Simulation summary

Compound	Space group	experiment	Method	Remark	Highest zone-center phonon [cm⁻¹]
Y2PtAs2	P63mc	-	DFT (PBEsol)	without LO-TO splitting	223
RuCo4Al5	P4/mmm, No. 123	-	DFT (PBEsol)	without LO-TO splitting	420
IrAl2	P-62m, No. 189	-	PET-OMAD-S (machine-learned potential)	without LO-TO splitting	426
AgAuSn	F-43m	-	DFT (PBEsol)	without LO-TO splitting	141
In3Ga2Te3Se2	I4/mmm	-	PET-OMat-S (machine-learned potential)	without LO-TO splitting	137
AgSO4	I-4, No. 82	AgSO4 (beta, monoclinic CuSO4-related, P21/c): highest zone-centre phonon = 1184 cm⁻¹ (powder, Raman spectroscopy)	MACE-MPA-0 (machine-learned potential)	doubtful: it relaxed to a cell whose proportions differ from the given one's by over 8%; without LO-TO splitting	914
Zr3Ni	Cmcm, No. 63	-	EAM (force field)	doubtful: it relaxed to a cell whose proportions differ from the given one's by over 8%; without LO-TO splitting	237
ordered LaIn0.5Ga0.5	P4/mmm, No. 123	-	DFT (PBEsol)	without LO-TO splitting	120
MnCo4Al5	P4/mmm, No. 123	-	DFT (r2SCAN)	doubtful; without LO-TO splitting	394
CuClI	P-1	-	DFT (PBEsol)	without LO-TO splitting	295
V5Al4	I4/mmm	-	DFT (PBEsol)	without LO-TO splitting	360
Hf2Ni4ZnGa	P-3m1, No. 164	-	DFT (PBEsol)	without LO-TO splitting	263